Computed values

Compound  Symmetry  System  Method  Remark  Result  experiment
Co-Pd-Ni compound Co2Pd5Ni5  C2/m, monoclinic  -  r²SCAN  -  volume 12.6 Å³ per atom  -
Lu-Co-Zn compound Lu3Co2Zn  P4/mmm, tetragonal  using the Y3Co2Zn cell parameters  PBEsol+DMFT  -  largest lasting moment of a d shell in the paramagnet 0.403 μB; largest instantaneous moment of a d shell 1.493 μB; mass enhancement of the quasiparticles 1.748  -
Pt-Pd-Li-Ga compound PtPdLiGa  P4mm, tetragonal  -  HSEsol  -  calculated band gap 0.00 eV  -
Ba2Lu2O5  Ima2  +1.5% biaxial strain in the (100) plane  PBEsol+D3(BJ)  -  calculated band gap 2.34 eV  -
tin titanium chloride SnTiCl6  Fm-3m, cubic  -  r²SCAN  doubtful  mean electron effective mass 3.64 electron masses  -
C10H10Cl4N2Pt  C2/m, monoclinic  P = 3 GPa  HSE06+D3(BJ)  -  mean electron effective mass 1.97 electron masses  -
BiNi2SbO8  Immm, orthorhombic  using the Fe2BiSbO8 cell parameters  PBEsol  -  density of states within about 0.4 eV of the Fermi level 0.405 states/eV per atom; spin polarisation near the Fermi level -3.46 %  -
orthorhombic ZnSiN2  -  shear strain of +4.5% between the [001] and [100] directions  PBEsol  -  hole mass (harmonic mean over directions) 1.220 m_e; energy relative to the unstrained cell 6.149 meV/atom; shear stress 4.249 GPa  -
rubidium vanadium bromide Rb2VBr5  I4mm, tetragonal  -  r²SCAN  -  lattice constant a 7.859 Å; lattice constant c 9.477 Å; density 3.525 g/cm³; mean distance to the nearest neighbour 2.756 Å; shortest distance from V to its first shell of neighbours 2.346 Å; longest distance from V to its first shell of neighbours 2.518 Å  -
Mg-Sc-Li compound Mg2Sc2Li  I4/mmm, tetragonal  (100) in-plane biaxial strain of +2%  PBEsol  -  density of states within about 0.2 eV of the Fermi level 1.065 states/eV per atom; energy relative to the unstrained cell 3.294 meV/atom; mean in-plane stress, positive in tension 1.207 GPa  -
CuSc2GeO5  P3m1, trigonal  -  rev-vdW-DF2  -  net magnetic moment 0.06 μB per atom  -
calcium copper bismuth antimonide Ca2Cu2BiSb  P-4m2, tetragonal  -  r²SCAN  -  density of states within about 0.4 eV of the Fermi level 0.051 states/eV per atom; shear modulus (Hill average) 34.82 GPa; Young's modulus (Hill average) 86.80 GPa; elastic constant C11 101.7 GPa; elastic constant C12 40.74 GPa; elastic constant C13 28.70 GPa  -
cubic LaTiO3  Pm-3m, cubic  -  SCAN  doubtful: it includes the strain energy of another functional's geometry  formation energy -3.56 eV per atom  -
Pb3HgS4  Pmm2  -  r²SCAN  -  formation energy -0.50 eV per atom  -
SnGe3SSe3  I4mm, tetragonal  -  BLYP  -  onset of strong absorption (10 per μm) 1.276 eV; reflectance at 589 nm 60.87 %; refractive index at 589 nm 4.636; extinction coefficient at 589 nm 3.952; refractive index at 193 nm 0.575; extinction coefficient at 193 nm 1.593  -
Ti2RhCu3Al2  P3m1  -  PBEsol  -  formation energy -0.40 eV per atom  -
lithium silver vanadium fluoride LiAgVF6  P312, trigonal  -  HSE06  -  net magnetic moment 0.11 μB per atom  -
indium vanadium oxide InVO4  I41/a, tetragonal  shear strain of +3% between the [100] and [001] directions  PBEsol  -  calculated smallest direct gap 1.684 eV  -
calcium magnesium selenide Ca4MgSe5  R-3m, rhombohedral  -  r²SCAN  -  calculated band gap 2.56 eV  -
Au-Ga-Pb compound Au2GaPb2  Cmc21, orthorhombic  -  PBEsol  -  density 11.72 g/cm³; mean distance to the nearest neighbour 2.712 Å; lattice constant a 4.335 Å; lattice constant b 13.68 Å; lattice constant c 8.394 Å; mean distance from the Pb site to its first shell of neighbours 3.036 Å  -
C22H14N2O2S  C2/c, monoclinic  (100) in-plane biaxial strain of -0.8%  PBE0-1/3  -  calculated smallest direct gap 3.853 eV  -
C8H6Se2  P21/c, monoclinic  P = 1 GPa  B1WC  -  calculated band gap 3.28 eV  -
Y4AsP2Se  P2/m  -  PBEsol  -  volume 22.7 Å³ per atom  -
Cu2SiTe3  Cm, monoclinic  ordered, space group Imm2  PBEsol  -  density of states within about 0.4 eV of the Fermi level 0.181 states/eV per atom; energy relative to the Cc order 0.541 meV/atom  -
Y-Ti-Mn compound YTi4Mn5  P4/mmm, tetragonal  -  r²SCAN  doubtful  net magnetic moment 0.72 μB per atom  -
orthorhombic AgCNS  -  (001) in-plane biaxial strain of +1%  HSE06+BSE  -  refractive index at 589 nm with excitons 2.144  -
Ga6AlN2As5  Cm  -2.4% uniaxial strain along [010]  HSE06  -  volume 18.6 Å³ per atom  -
SbSeCl  P63mc, hexagonal  -  QSGW  -  calculated band gap 2.03 eV  -
lanthanum titanium oxide La4Ti3O12  R-3, rhombohedral  (0001) in-plane biaxial strain of +0.8%  HSE06  -  calculated smallest direct gap 4.462 eV  unstrained La4Ti3O12 (R-3): band gap = 3.95 eV (powder, diffuse reflectance onset)
Mn-Co-Al compound MnCo2Al  Pm-3m, cubic  -  PET-OMat-S (machine-learned potential)  -  bulk modulus 186 GPa  -
Al4B2N4AsP  Cm, monoclinic  using the Ga4B2N4AsP cell parameters  r2SCAN+D3(BJ)-ATM  -  hole mass (harmonic mean over directions) 0.412 m_e  -
Ti3NbAl8  Cm  +1% uniaxial strain along [010]  BEEF-vdW  -  density of states within about 0.4 eV of the Fermi level 0.454 states/eV per atom  -